First-principles data

According to r2SCAN, sillimanite (Al2SiO5) [Pnma] has a shear modulus of 94 GPa and a Young's modulus of 239 GPa. Experimentally, it has a shear modulus of 92.9 GPa (sillimanite) and a Young's modulus of 235.9 GPa (sillimanite).
At the r2SCAN level, N2NaTa [R-3m] shows a density of 8.10 g/cm³, an energy above competing phases of -166 meV/atom and a cohesive energy of 5.77 eV/atom.
According to r2SCAN, AlGaNi [F-43m] has a magnetic moment of 0.00 μB per atom.
According to r2SCAN, Ca26GeS27 [Fm-3m] has a volume of 23.0 Å³ per atom.
According to r2SCAN, a (0001) slab of Bi2SSe2 [R-3m] has an ionization energy of 6.05 eV.
According to r2SCAN, MoRu5Al7 [P4/nmm] has a spin polarisation of the current, negative for the minority spin of 0.00 %, a lowest plasma frequency of any direction of 0.83 eV, a highest plasma frequency of any direction of 4.74 eV, a resistivity times mean free path of 17.7 10⁻¹⁶ Ω m², a resistivity times mean free path, along the best axis of 12.1 10⁻¹⁶ Ω m² and a resistivity times mean free path, along the worst axis of 252.1 10⁻¹⁶ Ω m².
According to r2SCAN, Ti7MoN8 [Amm2] has a bulk modulus of 303 GPa.
According to HSE06, Na23AuSi12O36 [P1] has a calculated band gap with spin-orbit coupling of 5.01 eV, a density of 2.89 g/cm³ and an energy above competing phases of 18 meV/atom.
According to r²SCAN+rVV10, Ac2Cl5CuLa4O13W2 [P-1] has a magnetic moment of 0.00 μB per atom.
According to r2SCAN, Au2GeP3 [P2/c] has a magnetic moment of 0.00 μB per atom.
According to r2SCAN, a (10-10) slab of CuLi24P4Zn7 [P3m1] has a surface energy of 0.65 J/m².
According to r²SCAN+rVV10, F3H2LiMg2O2 [P3m1] has an electrons' distance to the next band at their edge of 1.55 eV, a holes' least distance to the next band, among the states near their edge of 0.00 eV, a hole mass in the lightest direction of 2.88 mₑ, a distance from the holes' edge to the other spin's of 0.00 eV and a holes' distance to the next band at their edge of 0.00 eV.
At the r2SCAN level, a (001) slab of BiN12Ni11TiZr35 [Pmm2] (no spin) shows a surface energy of 1.99 J/m².
At the r2SCAN level, Al2CuLiS4 [P21] shows a density of 2.76 g/cm³, an energy above competing phases of 8 meV/atom and a cohesive energy of 4.27 eV/atom.
According to r2SCAN, Hf2Nb3Sn2C4 [P-3m1] has a volume of 15.1 Å³ per atom.
At the r2SCAN level, AsSc3Te2 [C2/m] shows a magnetic moment of 0.00 μB per atom.
According to r²SCAN+U+V (U and V by linear response), CdF16Mg3V4 [Imm2] (element: V) has a largest moment of an atom by r2SCAN+U+V of 2.32 μB.
According to RPBE, a (112) slab of Be3Pt [I4/mmm] has an adsorption energy of H by RPBE of -0.54 eV.
According to r2SCAN, TaMnSb [P4/nmm] has a formation energy of -0.16 eV per atom.
According to PBEsol, Li2Mg2Mo3O8 [Cm] has a shear modulus of 98 GPa and a Young's modulus of 245 GPa.
According to r2SCAN, tetragonal Ba2O6TaY has a calculated least direct gap of 4.09 eV. Experiment gives Ba2O6TaY (Fm-3m) a band gap of 4.6 eV (powder, diffuse reflectance).
According to r2SCAN, a (110) slab of HfTaTc2 [Fm-3m] has a work function of 4.45 eV.
At the r²SCAN+rVV10 level, IO5V [P21] shows a shear modulus of 23 GPa and a Young's modulus of 55 GPa.
According to r2SCAN, wurtzite AsIn has a magnetic moment of 0.00 μB per atom.
At the r²SCAN+rVV10 level, Cu4Zr3S8 [P4332] (no spin) shows a calculated band gap of 0.00 eV.
According to r²SCAN+rVV10, BiS3Tm [P213] has a formation energy of -1.36 eV per atom.
According to r²SCAN+U, GaO4V [Cmcm] has a bulk modulus of 112 GPa.
At the r2SCAN level, Ti3ON3 [I-43m] shows a magnetic moment of 0.00 μB per atom.
At the r2SCAN level, Bi2MgO4 [P42/mbc] shows a static dielectric constant of 12.7.
According to r2SCAN, Ag4AsHg4O16V3 [C2] has a magnetic moment of 0.00 μB per atom.
At the r2SCAN level, a (103) slab of NbRe4Ta3 [I4/mmm] shows a work function of 3.96 eV.
According to HSE06, O3SnTi [R-3] has a magnetic moment of 0.00 μB per atom.